In2Ga2STe5 (Cm) | LC-ωPBE (remark: doubtful) | theoretical largest Eg near the Fermi energy 5.323 eV | theoretical highest occupied to lowest unoccupied eigenvalue gap 5.323 eV
RbAgI₂ (No. 119) | HSE06 | theoretical largest Eg near the Fermi energy 3.299 eV | theoretical highest occupied to lowest unoccupied eigenvalue gap 3.299 eV
K₃AlO₃ (No. 12), Ge_Al center, 1 of 4 replaced | HLE17 | theoretical largest Eg near the Fermi energy 2.227 eV | theoretical highest occupied to lowest unoccupied eigenvalue gap 1.216 eV
ordered Cd₀.₅Zn₀.₅S (No. 25), Se_S center (next to 4 Cd), 1 of 12 replaced | HSE06 | theoretical largest Eg near the Fermi energy 2.332 eV | theoretical highest occupied to lowest unoccupied eigenvalue gap 2.332 eV
PtS₄F (No. 2), Br_F center, 1 of 4 replaced | DD-r2SCANH | theoretical largest Eg near the Fermi energy 2.697 eV | theoretical highest occupied to lowest unoccupied eigenvalue gap 2.697 eV
CsNaTiO₃ (No. 63), Ga_Ti center, 1 of 8 replaced | evGW0@r2SCAN | theoretical largest Eg near the Fermi energy 4.289 eV | theoretical highest occupied to lowest unoccupied eigenvalue gap 2.136 eV
GeS₂ (No. 43), Br_S center (site 1 of 3), 1 of 24 replaced | DD-r2SCANH (remark: doubtful) | theoretical largest Eg near the Fermi energy 2.369 eV; vs observed: undoped GeS2 (phase not stated): band gap = 3.4 eV
K2NiF4-type Sr₂TiO₄ | HSE06 | theoretical largest Eg near the Fermi energy 3.565 eV | theoretical highest occupied to lowest unoccupied eigenvalue gap 3.565 eV; vs observed: band gap = 3.46 eV (K2MgF4-type layered perovskite, powder, diffuse reflectance spectroscopy)
wolframite-type InVO₄, Al_V center, 1 of 4 replaced | HISS (remark: doubtful) | theoretical largest Eg near the Fermi energy 3.010 eV
Rb₂CuBr₃ (No. 62) | HSE06 | theoretical largest Eg near the Fermi energy 3.557 eV | theoretical highest occupied to lowest unoccupied eigenvalue gap 3.557 eV
Pb₃Sn₂S₄Se (No. 44), V_Sn× center (site 2 of 2), 30-atom simulation cell | LAK (remark: doubtful) | theoretical largest Eg near the Fermi energy 0.380 eV
ordered InP₀.₂₅As₀.₇₅ (No. 6), P_As× center (site 3 of 3), 32-atom simulation cell | HISS | theoretical largest Eg near the Fermi energy 1.026 eV | theoretical highest occupied to lowest unoccupied eigenvalue gap 1.026 eV